Calculated properties

Within GGA-PBEsol, Ga7As6Sb (I-4m2) (-1.6% biaxial strain in the (001) plane) is found to have an a of 3.991 Å, a cell length c of 40.53 Å, a calculated density of 5.448 g/cm3, an average nearest-neighbor distance of 2.457 Å, a shortest Sb–neighbor distance in the first coordination shell of 2.577 Å and a first-shell Sb bond distance (max.) of 2.577 Å. ordered Ge1.5Si1.5N4 (R3) (-0.8% biaxial strain in the (10-10) plane) was studied in GGA-PBEsol, where its cell length c equals 5.712 Å, its calculated density equals 4.755 g/cm3, its average nearest-neighbor distance equals 1.761 Å, its shortest Si–neighbor distance in the first coordination shell equals 1.728 Å, its first-shell Si bond distance (max.) equals 1.786 Å and its strain perpendicular to the (10-10) plane equals 0.574 %. Within PET-OMat-S+D3(BJ) (machine-learned potential), ordered InSe0.5S0.5 (P-6m2) (+1.5% biaxial strain in the (0001) plane) is found to have a strain energy per atom of 3.119 meV atom⁻¹ and an average of the two in-plane principal stresses (tension taken as positive) of 1.119 GPa. GeSb2Se2Te2 (R-3m) (at 4 GPa) was studied in GGA-PBEsol, where its a equals 4.001 Å, its cell length c equals 37.14 Å, its calculated density equals 7.057 g/cm3, its average nearest-neighbor distance equals 2.835 Å, its shortest Te–neighbor distance in the first coordination shell equals 2.829 Å and its first-shell Te bond distance (max.) equals 3.023 Å. Within GGA-PBEsol, delafossite PdCoO2 (-3% uniaxial strain along [1-100]) is found to have a mean transverse strain ε_trans of 0.828 %. Within PET-MAD-S 1.6 (machine-learned potential), the rubidium silver tantalum sulfide Rb2AgTaS4 (Fddd) is found to have a volume of 30.1 Å^3/atom. In experiments on it, the volume is 29.64 Å³/atom (diffraction). Within GGA-PBE, TaSiC2 (P3m1) is found to have an electronic density of states near the Fermi level (within about 0.4 eV) of 0.309 states/eV per atom. InAlO3 (R3) (+0.75% biaxial strain in the (0001) plane) was studied in GLLB-SC, where its conduction-band effective mass equals 0.35 m0. Within TPSS, ScNbMo2Fe2 (Imm2) (+1% uniaxial strain along [010]) is found to have an electronic density of states near the Fermi level (within about 0.2 eV) of 0.973 states/eV per atom. CsCl-type MnHg (Pm-3m) was studied in RPBE, where its electronic density of states near the Fermi level (within about 0.4 eV) equals 0.595 states/eV per atom and its maximum local spin moment equals 3.814 μ_B. In experiments on it, the ordered moment is 3.9 μB (for Mn, neutron diffraction). Within GGA-PBEsol, Na3LiZn2S4 (Imm2) (at 10 GPa) is found to have a m_h* (harmonic average over directions) of 0.624 m0. Within GFN1-xTB (tight binding), InGaAlP3 (Imm2) is found to have a lowest zone-center optical phonon frequency (negative if imaginary) of 66.39 cm^-1.